{"formula": "BaSrZr2O6", "sg": "Fm-3m, No. 225", "case": "(001)-plane biaxial strain: -0.8%", "xc": "rev-vdW-DF2", "calculated band gap [eV]": 3.37}
{"formula": "NiAs-type NiBi", "sg": "P63/mmc, No. 194", "case": "ε_[0001] = -2%, uniaxial", "xc": "LDA", "lowest Γ-point phonon frequency excluding acoustic modes (imaginary reported as negative) [1/cm]": 97.95}
{"formula": "GdTaO4", "sg": "P2/c, No. 13", "xc": "MACE-MPA-0 (machine-learned potential)", "cell volume per atom [A^3/atom]": 13.0, "measured": "volume 12.61 Å³/atom (diffraction)"}
{"formula": "HfSi3O8", "sg": "P2, No. 3", "case": "(001)-plane biaxial strain: +1.5%", "xc": "PBE", "cell volume per atom [A^3/atom]": 9.1}
{"formula": "Hf2SnGeO8", "sg": "Cm", "xc": "r2SCAN", "theoretical density [g cm⁻³]": 6.952, "average nearest-neighbour interatomic distance [Å]": 1.917, "cell parameter a [Å]": 12.62, "lattice parameter b [Å]": 3.919, "lattice parameter c [Å]": 6.807, "cell angle beta (conventional cell) [°]": 106.3}
{"formula": "CaMg", "sg": "R-3m, No. 166", "case": "ordered C2/m structure", "xc": "MEAM (force field)", "relative energy vs. R-3m ordering [meV per atom]": 0.000}
{"formula": "ZrNbCN", "sg": "P4/mmm, No. 123", "case": "ε_[001] = -0.5%, uniaxial", "xc": "r2SCAN", "electronic density of states near the Fermi level (within about 0.2 eV) [states/eV per atom]": 0.356, "⟨v_F⟩ [10⁵ m/s]": 8.066, "strain energy E_s [meV per atom]": 0.661, "longitudinal stress in uniaxial tension (+) or compression (−) [GPa]": -3.300}
{"formula": "CdSiMoO6", "sg": "P312, No. 149", "xc": "PET-OMat-S+D3(BJ) (machine-learned potential)", "cell volume per atom [A^3/atom]": 11.4}